r2SCAN+D3(BJ) predicts that Cs6OS2 (P-3m1) has a volume of 36 Å³/atom.

rVV10 predicts that beryllium selenide (BeSe) (No. 129) has a volume of 19 Å³/atom.

GAM gives YPd2Ge2 (I4/mmm) (+1% uniaxial strain along [100]) a volume of 19 Å³/atom.

HSE03 predicts that Ga3B2NAs4 (No. 160) has a volume of 17 Å³/atom.

N12 predicts that Ti2Ga (No. 139) has a volume of 16 Å³/atom. Experiment gives Ti2Ga (P63/mmc) a volume of 16.15 Å³/atom (diffraction).

r2SCAN meta-GGA predicts that Mg4IrCu3 (No. 123) has a volume of 15 Å³/atom.

DFT (PBEsol) predicts that PdAg3 (No. 194) has a volume of 16 Å³/atom.

r2SCAN meta-GGA predicts that Pb3Se4 (Pbam) has a volume of 31 Å³/atom.